Calculated properties

LDA gives neutral interstitial Cu (Cu$_{i}$) in Y$_3$Sc$_5$N$_8$ in C2/m, no. 12 (32-atom host supercell) a computed gap between the highest occupied and lowest unoccupied levels of 0.000 eV.

LDA predicts that Sc$_2$SnO$_2$ in I4/mmm, no. 139 has a DOS near E$_F$ (about ±0.2 eV) of 0.197 states/eV per atom, a modulus of rigidity (Hill average) of 35.23 GPa, a Young's modulus E in the Hill approximation of 92.88 GPa, an elastic constant C$_{11}$ of 167.7 GPa, an elastic constant C$_{12}$ of 86.71 GPa and an elastic constant C$_{13}$ of 37.64 GPa.

Experiment gives LaS (Fm-3m) a volume of 24.24 Å³/atom (diffraction). PBEsol gives B1 LaS a cell volume per atom of 24.5 Å³ per atom.

HSE12s predicts that LaGaAl in P6$_3$/mmc, no. 194 has a DOS near E$_F$ (about ±0.4 eV) of 0.471 states/eV per atom.

WC gives the Mg$_2$Sn$_5$ (1 0 0) surface in P4/mbm, no. 127 (5.2 Å thick) an electron work function of 4.20 eV.

PBEsol gives In at the Hg position (In$_{Hg}$) (site 1 of 4) in Cd$_3$Hg$_4$Te$_7$ in Cm, no. 8 (substitution level 1/8) a computed gap between the highest occupied and lowest unoccupied levels of 0.000 eV.

r²SCAN predicts that the (10-10) surface of Ca2Ag in P-62m (14.1 Å film) has a specific surface energy of 0.57 J/m².

r²SCAN predicts that Hf$_3$Te in P1, no. 1 has a DOS near E$_F$ (about ±0.4 eV) of 0.602 states/eV per atom.